Compound; Symmetry; System; Theory; Result; lab value
Zr6W; R-3; -; r2SCAN; near-Fermi-level density of states (DOS, window half-width ≈ 0.2 eV) 1.191 states/eV per atom; -
SnReS2Se2; C2/m; -; LDA; "near-Fermi-level density of states (DOS, window half-width ≈ 0.2 eV) 0.833 states/eV per atom; spin polarization near E_F 15.28 %"; -
Ba2IrO4; I4/mmm; +2% biaxial strain in the (001) plane; r2SCAN+SOC; "near-Fermi-level density of states (DOS, window half-width ≈ 0.2 eV) 0.484 states/eV per atom; E(ε) − E(0) 10.21 meV per atom; average in-plane stress (σ_xx + σ_yy)/2 (tensile > 0) 4.969 GPa"; -
MnFe3Ga4; P4/mmm; -; PBEsol; "near-Fermi-level density of states (DOS, window half-width ≈ 0.2 eV) 0.967 states/eV per atom; spin polarization near E_F -64.58 %; maximum site-projected spin moment 2.221 Bohr magnetons; magnetocrystalline anisotropy energy E_MCA (positive favors an easy axis) 0.045 meV per atom; magnetocrystalline anisotropy constant K (K > 0 for an easy axis) 0.614 MJ/m³; orbital part of the moment on the most strongly magnetic element 0.036 Bohr magnetons"; -
TaCo2Al; Fm-3m; +1% biaxial strain in the (110) plane; vdW-DF-cx; "near-Fermi-level density of states (DOS, window half-width ≈ 0.2 eV) 0.641 states/eV per atom; avg. Fermi velocity v_F 2.462 10⁵ m/s; spin polarization near E_F -0.12 %; maximum site-projected spin moment 0.840 Bohr magnetons"; unstrained TaCo2Al (Fm-3m): ordered moment = 0.75 μB (for Co)
elemental ruthenium; -; uniaxial strain ∥ [11-20]: +1.5%; r2SCAN; "near-Fermi-level density of states (DOS, window half-width ≈ 0.2 eV) 0.791 states/eV per atom; avg. Fermi velocity v_F 6.617 10⁵ m/s; E(ε) − E(0) 4.629 meV per atom; uniaxial stress σ (positive in tension) 7.365 GPa"; -
Ru2CoPt4Cu; P4/mmm; -1.5% biaxial strain in the (001) plane; rVV10; "near-Fermi-level density of states (DOS, window half-width ≈ 0.2 eV) 1.099 states/eV per atom; spin polarization near E_F -15.27 %; maximum site-projected spin moment 1.955 Bohr magnetons; magnetocrystalline anisotropy energy E_MCA (positive favors an easy axis) -0.042 meV per atom; magnetocrystalline anisotropy constant K (K > 0 for an easy axis) -0.469 MJ/m³; orbital part of the moment on the most strongly magnetic element 0.062 Bohr magnetons"; -
PtTi4Al5; P4/m; uniaxial strain ∥ [001]: -1.2%; BLYP; near-Fermi-level density of states (DOS, window half-width ≈ 0.2 eV) 0.623 states/eV per atom; -